Simulation summary

* Ag2 Ge1 Hg1 Se4 in I4̄2m, #121: HSE12 atomic volume 26.6 Å3/atom
* Hf1 O6 Pb1 Sc2 in R3, #146: DFT-r2SCAN atomic volume 13.0 Å3/atom
* In1 La1 O1 in P4/nmm, #129: r²SCAN+rVV10 atomic volume 23.5 Å3/atom
* Ni1 S1 in Fm3̄m, #225: DFT (LDA) atomic volume 12.2 Å3/atom [experimental value: Ni1 S1 (R3m): volume = 14.02 Å³/atom (diffraction)]
* B2 IrAl in Pm3̄m, #221, +1.5% biaxial strain in the (110) plane: DFT-r2SCAN atomic volume 13.7 Å3/atom
* Al1 Au1 Te4 Zn2 in I4̄2m, #121: optPBE-vdW atomic volume 30.6 Å3/atom
* Ag1 Ta2 in I4/mmm, #139: AM05 atomic volume 17.2 Å3/atom
* NbRh3 in Pm-3m: HSEsol atomic volume 13.9 Å3/atom [experimental value: volume = 14.34 Å³/atom (diffraction)]
* O6 Sn2 Zr1 in P3̄1m, #162: OFR2 atomic volume 12.2 Å3/atom
* NaPt2Se3 in R-3m: DFT (LDA) atomic volume 21.8 Å3/atom
* Sr4MgSe5 in R-3m: DFT-r2SCAN atomic volume 28.6 Å3/atom
* C2 Ge6 Pb1 Si7 in Imm2, #44, +1.6% uniaxial strain along [001]: MACE-MPA-0 (machine-learned potential) atomic volume 19.6 Å3/atom
* Hf1 O4 Sn2 in P4₂/mbc, #135: DFT-r2SCAN atomic volume 17.2 Å3/atom
* Au1 Ni2 Zn3 in P4/mmm, #123: HISS atomic volume 13.1 Å3/atom
* As1 B3 P1 Sb1 in P3m1, #156, -0.75% biaxial strain in the (0001) plane: DFT-r2SCAN atomic volume 14.3 Å3/atom
* Li2 S2 Si1 Te2 Zn1 in C2, #5: r²SCAN+SOC atomic volume 23.4 Å3/atom
* C3 I1 N1 in P2₁/m, #11, at 1.5 GPa: DFT (LDA) atomic volume 17.5 Å3/atom
* pyrite-type GeO₂: BEEF-vdW atomic volume 9.1 Å3/atom [experimental value: GeO2 (P42/mnm): volume = 9.26 Å³/atom (diffraction)]
* Cd1 Mg6 Te8 Zn1 in P4/mmm, #123: DFT-r2SCAN atomic volume 26.3 Å3/atom
* YPdP in F-43m: PET-OMAD-S+D3(BJ) (machine-learned potential) atomic volume 19.0 Å3/atom
* Na4 P2 Ra1 in R3̄m, #166, -2% uniaxial strain along [1-100]: DFT-PBEsol atomic volume 25.4 Å3/atom
* Ag1 In1 La6 Zn4 in I4/mmm, #139, +1.2% uniaxial strain along [001]: DFT-HSE06 atomic volume 28.0 Å3/atom
* Al3 O6 Sc1 in P6̄m2, #187: DFT-PBEsol atomic volume 10.1 Å3/atom
* SrYSi4 in I-4m2: PET-OMat-S (machine-learned potential) atomic volume 21.1 Å3/atom